How well do first-principles methods describe K3FeO3 (C2/m)?

### Volume
| source | value | notes |
|---|---|---|
| experiment | 18.04 Å³/atom | diffraction |
| r2SCAN+rVV10 | 17.35 Å³/atom | calculated |
| r2SCAN+U | 17.87 Å³/atom | calculated |
| PBE | 18.39 Å³/atom | calculated |
| r2SCANh | 17.7 Å³/atom | calculated |
| r2SCAN | 17.71 Å³/atom | calculated |